At the WC level, FeCo₂Ga₃ (space group P4/mmm, #123) shows a density of states within about 0.2 eV of the Fermi energy of 0.624 states/eV per atom, a near-E_F spin polarization of -28.29 % and a maximum local spin moment of 0.252 μB.

At the LDA level, PdIn (space group Pm3̄m, #221) (+3.6% biaxial strain in the (110) plane, other dimensions held) shows a density of states within about 0.2 eV of the Fermi energy of 0.385 states/eV per atom, a ⟨v_F⟩ of 9.240 10⁵ m/s, a strain energy E_s of 39.17 meV per atom and a half-trace of the in-plane stress tensor (compression negative) of 9.108 GPa.

According to GGA-PBEsol, Ba3Cd2P4 (space group C2/m) has a density of states within about 0.2 eV of the Fermi energy of 0.319 states/eV per atom.

At the HSE06 level, beta-FeB shows a density of states within about 0.2 eV of the Fermi energy of 0.193 states/eV per atom, a near-E_F spin polarization of -37.17 % and a maximum local spin moment of 3.060 μB. Measurements on it find an ordered moment of 1.1 μB (for Fe, 4 K, magnetisation).

At the r²SCAN level, Mg2AlSi2 (space group Immm) (-1.6% uniaxial strain along [010]) shows a density of states within about 0.2 eV of the Fermi energy of 0.319 states/eV per atom, a strain energy E_s of 3.116 meV per atom and an applied uniaxial stress (σ > 0 for tension) of -3.428 GPa.

At the MS2 level, CdSe (space group Fm-3m) (-1.5% uniaxial strain along [001]) shows a density of states within about 0.2 eV of the Fermi energy of 0.216 states/eV per atom, a ⟨v_F⟩ of 3.449 10⁵ m/s, a strain energy E_s of 1.645 meV per atom and an applied uniaxial stress (σ > 0 for tension) of -1.576 GPa.

At the optB88-vdW level, TiAu6In (space group C2/m) shows a density of states within about 0.2 eV of the Fermi energy of 0.370 states/eV per atom.

According to LDA, Sc₃Cu₂Li (space group P4/mmm, #123) has a density of states within about 0.2 eV of the Fermi energy of 0.860 states/eV per atom.

At the LAK level, NiAg₂CuIn₂ (space group P3m1, #156) (-4.5% biaxial strain in the (0001) plane) shows a density of states within about 0.2 eV of the Fermi energy of 0.288 states/eV per atom.

According to HSE06, IrAgNi₂Al₄ (space group R3̄m, #166) has a density of states within about 0.2 eV of the Fermi energy of 0.241 states/eV per atom.

At the GGA-PBEsol level, Y2Pd4In3 (space group P-3m1) shows a density of states within about 0.2 eV of the Fermi energy of 0.448 states/eV per atom.

According to r2SCAN+rVV10, Pb3LaSe4 (space group Cmmm) has a density of states within about 0.2 eV of the Fermi energy of 0.368 states/eV per atom.

At the MS0 level, Pd₂CuSn (space group Pmmn, #59) shows a density of states within about 0.2 eV of the Fermi energy of 0.383 states/eV per atom.

At the GGA-PBEsol level, FeCo₃ (space group P6̄m2, #187) shows a density of states within about 0.2 eV of the Fermi energy of 1.139 states/eV per atom, a ⟨v_F⟩ of 2.524 10⁵ m/s, a near-E_F spin polarization of -32.23 % and a maximum local spin moment of 2.134 μB.

At the AM05 level, L11 PtCu (space group R-3m) (-1.5% uniaxial strain along [11-20], other dimensions held) shows a density of states within about 0.2 eV of the Fermi energy of 0.429 states/eV per atom and a ⟨v_F⟩ of 7.358 10⁵ m/s.

According to mBEEF, LaY₂B₆ (space group R3̄m, #166) (+2% biaxial strain in the (0001) plane) has a density of states within about 0.2 eV of the Fermi energy of 0.420 states/eV per atom and a half-trace of the in-plane stress tensor (compression negative) of 4.050 GPa.